Simulation summary

tetragonal MgPd6Au (P4/mmm); PET-OMAD-S (machine-learned potential); mean atomic volume: 15 Å3/atom
monoclinic ZnWO4 (zinc tungsten oxide) (P2/c); SevenNet-l3i5+D3(BJ) (machine-learned potential); mean atomic volume: 11 Å3/atom; vs experimental value: volume 11.07 Å³/atom (293 K, diffraction)
monoclinic MgHg3Te4 (Cm); PBE; mean atomic volume: 37 Å3/atom
trigonal MgCu5S3Se3 (P3m1); PET-MAD-S 1.6 (machine-learned potential); mean atomic volume: 19 Å3/atom
tetragonal SnSi3 (P-4m2); MS2; mean atomic volume: 23 Å3/atom
hexagonal TaWMoP3 (P-6m2); PET-OMAD-S (machine-learned potential); mean atomic volume: 15 Å3/atom
cubic Sr2CaMoO6 (Fm-3m), at 1.5 GPa; PET-OMat-S (machine-learned potential); mean atomic volume: 14 Å3/atom; vs experimental value: Sr2CaMoO6 (P21/c) at ambient pressure: volume 13.79 Å³/atom (diffraction)
tetragonal ZnBi2O6 (P42/mnm), +3% biaxial strain in the (001) plane; PBE; mean atomic volume: 14 Å3/atom